{"compound": "SnPtS2Te2", "system": "sheet", "method": "rev-vdW-DF2", "calculated electronic band gap [eV]": 0.0}
{"compound": "wurtzite AlAs", "system": "Ge_Al, 1 in 24", "method": "DFT-PBEsol", "a [Å]": 4.009, "lattice constant c [Å]": 6.585, "average distance from the dopant site to its 4 nearest neighbors [Å]": 2.520, "relative variation of the volume per atom [%]": 0.390}
{"compound": "VNiSi", "space_group": "F-43m", "system": "Ni_i⁰, 24-atom cell, from the pure elements", "method": "PET-OMat-S (machine-learned potential)", "energy of formation [eV]": 0.2}
{"compound": "RhPt", "space_group": "R-3m", "system": "(10-10) surface plane, 3.9 Å film", "method": "DFT-PBE", "remark": "doubtful: it includes the strain energy of another functional's geometry", "surface formation energy [J/m²]": 2.0}
{"compound": "fluorite-type AuGa2", "system": "(110) surface plane, 4.4 Å film", "method": "DFT-PBE", "average nearest-neighbor distance [Å]": 2.676, "height difference between the highest and lowest nuclei in the film [Å]": 2.230, "min. internuclear distance [Å]": 2.676}
{"compound": "CrB-type ZrNi", "system": "(001) surface plane, 6.1 Å film", "method": "SCAN", "work function φ [eV]": 3.9}
{"compound": "monoclinic KO3Cl", "space_group": "P21/m", "system": "(010) surface, 8.4 Å film", "method": "DFT-PBEsol", "surface formation energy [J/m²]": 0.2}
{"compound": "WMoSe3Te", "space_group": "P3m1", "system": "Sb_Te (next to 3 Mo), 1 in 6", "method": "DFT-PBE", "remark": "doubtful", "total magnetization of the cell [μ_B]": 0.239, "maximum atom-resolved spin moment [μ_B]": 0.051}
{"compound": "Sc5InN6", "space_group": "C2/m", "system": "(100) surface, 14.3 Å film", "method": "DFT-PBE", "remark": "doubtful: it includes the strain energy of another functional's geometry", "surface formation energy [J/m²]": 2.8}
{"compound": "MgSn5O6", "space_group": "Cm", "system": "2D slab, 1 layer", "method": "PBE+D3(BJ)", "calculated E_g (direct) [eV]": 2.709}
{"compound": "WMoS2Te2", "space_group": "P-6m2", "method": "rev-vdW-DF2", "remark": "doubtful", "C44 [GPa]": 20.61, "Poisson's ratio (Voigt–Reuss–Hill average)": 0.302}
{"compound": "Cd2Zn3S4Se", "space_group": "R3m", "system": "(11-20) surface plane, 4.0 Å film", "method": "DFT-PBEsol", "surface formation energy [J/m²]": 0.3}
{"compound": "NbWMo", "space_group": "Fmm2", "system": "(010) surface plane, 11.3 Å film", "method": "DFT-PBEsol", "average nearest-neighbor distance [Å]": 2.701, "height difference between the highest and lowest nuclei in the film [Å]": 9.058, "min. internuclear distance [Å]": 2.665}
{"compound": "GaAl2N3", "space_group": "Cmc21", "system": "Ga_Al⁰ (site 2 of 2), 48-atom cell", "experiment": "GaAl2N3 (alloy, P63mc): band gap = 4.87 eV (film, optical transmittance and reflectance)", "method": "HSE06@PBE", "calculated widest band gap in the vicinity of the Fermi level [eV]": 4.651, "calculated E_gap (HOMO-LUMO) [eV]": 4.651}
{"compound": "TiCu", "space_group": "P-6m2", "system": "(11-20) surface plane, 5.4 Å film", "method": "DFT-PBE", "surface formation energy [J/m²]": 1.5}
{"compound": "Pd2Si", "space_group": "P-62m", "method": "AM05", "DOS within ~0.4 eV of E_F [states/eV per atom]": 0.204}
{"compound": "Sn3SSe5", "space_group": "Cm", "system": "2D slab, 2 layers", "method": "DFT (LDA)", "remark": "doubtful", "IP [eV]": 6.1}
{"compound": "AlSe", "space_group": "C2/m", "method": "r2SCAN+D3(BJ)", "mass per unit volume [g/cc]": 3.350, "average nearest-neighbor distance [Å]": 2.450, "average bond length from Al to its 4 closest atoms [Å]": 2.485}
{"compound": "hexagonal MoP", "system": "Se_P, under -0.8% of biaxial strain in the (0001) plane, 25% Se", "method": "DFT-PBE", "remark": "doubtful: the average over energy may be far from the value at the Fermi level itself, and can even change the other way", "DOS within ~0.4 eV of E_F [states/eV per atom]": 0.421}
{"compound": "GaBAs2", "space_group": "R3m", "system": "Ga_As⁰ (next to 1 B), 28-atom cell", "method": "DFT-PBE", "largest displacement magnitude among host-lattice atoms [Å]": 0.180}
{"compound": "Ca2PbF6", "space_group": "P-3m1", "system": "(10-10) surface, 3.5 Å film", "method": "DFT-PBE", "average nearest-neighbor distance [Å]": 2.252, "height difference between the highest and lowest nuclei in the film [Å]": 2.665, "min. internuclear distance [Å]": 2.150}
{"compound": "C54 TiSi2", "experiment": "formation enthalpy = -42.9 kcal/mol (orthorhombic)", "method": "DFT-PBEsol", "remark": "doubtful: it includes the strain energy of another functional's geometry", "formation energy per atom [eV/atom]": -0.7}
{"compound": "4H-Ge", "system": "(0001) surface plane, 6.7 Å film, hydrogen-capped", "method": "DFT-PBE", "conduction band minimum below the vacuum level [eV]": 4.1}
{"compound": "KRb5F6", "space_group": "C2/m", "method": "HSEsol", "remark": "doubtful: it includes the strain energy of another functional's geometry", "ΔH_mix relative to KF (Fm-3m) and RbF (Fm-3m) [meV/atom]": 3.404}